DFT-PBEsol predicts that CNbV (space group #11) has a formation energy per atom of -0.47 eV atom⁻¹. MACE-MPA-0 (machine-learned potential) predicts that a (100)-oriented AlO4Ta surface (space group #119) (film thickness 7.6 Å) has a surface energy per unit area of 0.80 J/m^2. DFT-r2SCAN gives AlGaInN3 (space group #8) (remark: doubtful: it includes the strain energy of another functional's geometry) a formation energy per atom of -0.68 eV atom⁻¹. DFT-PBE gives a (100)-oriented Ge2Ni2Y surface (space group #139) (film thickness 4.1 Å) a surface energy per unit area of 1.34 J/m^2. DFT-r2SCAN predicts that Zn(Ga) (site 2 of 2) in AlGa2In3P6 (space group #8) (1-in-6 replacement) has a calculated energy gap between occupied and unoccupied states of 0.000 eV. DFT-PBE gives FeNiSi2 (space group P21) a K0 of 208 GPa. DFT-PBE predicts that the (10-10) surface of TiNbRu4Al2 (space group R-3m) (5.0 Å film) has a surface energy per unit area of 2.68 J/m^2. DFT-PBEsol predicts that the (010) surface of orthorhombic CsPbBr3 (space group Pnma) (4.5 Å film) has a valence band maximum below the vacuum level of 6.34 eV. When CsPbBr3 (Pnma) is measured, the ionisation energy is 5.8 eV (film).